Calculated properties

Crystal  Symmetry  Case  Functional  Remark  Result  experiment
Li₆Cl₂IBr₃  #1  -  PBEsol  -  arithmetic mean of the Voigt and Reuss shear moduli 6.59 GPa; polycrystalline Young's modulus (Hill) 17.93 GPa; highest Γ-point phonon frequency of the simulation cell 376.2 cm^-1; Li₃ClI₂–Li₃ClBr₂ mixing energy (Imm2 endmembers as reference) 2.794 meV atom⁻¹; Voigt-Reuss-Hill Poisson ratio ν_VRH 0.359; vL (polycrystal) 3.300 km/s  -
beta-AuSe  -  +1.5% strain applied along the [001] axis  r²SCAN+D3(BJ)  -  lattice constant a 8.253 angstrom; unit-cell parameter b 3.680 angstrom; lattice parameter c 6.450 angstrom; density 9.729 g cm⁻³; average nearest-neighbor distance 2.448 angstrom; shortest Se nearest-neighbour distance 2.431 angstrom  AuSe (C2/m): a = 8.363 Å (powder X-ray diffraction, on the paper's own axes)
PdF₄  #43  -  r2SCAN  without LO-TO splitting  highest optical phonon frequency at Γ 669 cm^-1  -
TiAgSn  #216  at the lattice parameters of ScAgSn  PBEsol  -  theoretical band gap 0.00 eV  -